DFT results

[r²SCAN+rVV10, from the Fermi surface] Zr₂Ir [#140]: mean plasma frequency = 3.44 eV
[r²SCAN+rVV10, from the Fermi surface] V₂Mo₃Si₃ [#42]: mean plasma frequency = 2.47 eV
[r²SCAN, from the Fermi surface] ordered HfSe₀.₅S₀.₅ [#187]: mean plasma frequency = 1.02 eV
[r²SCAN, from the Fermi surface] NbPS [#71]: mean plasma frequency = 2.69 eV
[r²SCAN+rVV10, from the Fermi surface] Nd₃HfAs₅ [#193]: mean plasma frequency = 3.38 eV
[r²SCAN, from the Fermi surface] HfB₁₂ (hafnium dodecaboride) [#225]: mean plasma frequency = 6.79 eV
[r²SCAN, from the Fermi surface] YFe₂H [#12]: mean plasma frequency = 3.04 eV
[r²SCAN+rVV10, from the Fermi surface] LiCa₂NiN₂ [#47]: mean plasma frequency = 3.33 eV
[r²SCAN+rVV10, from the Fermi surface] 1T-tantalum ditelluride [#164]: mean plasma frequency = 4.04 eV [experiment: TaTe2 (C2/m): plasma energy 2.83 eV (in the basal plane, 300 K, ab-plane reflectance)]
[r²SCAN, from the Fermi surface] TaNb4Te4 [P-1]: mean plasma frequency = 1.66 eV
[r²SCAN, from the Fermi surface] Mn₃SnH [#221]: mean plasma frequency = 3.14 eV
[r²SCAN, from the Fermi surface] Ti₂Pd₃Pt₃ [#166]: mean plasma frequency = 2.52 eV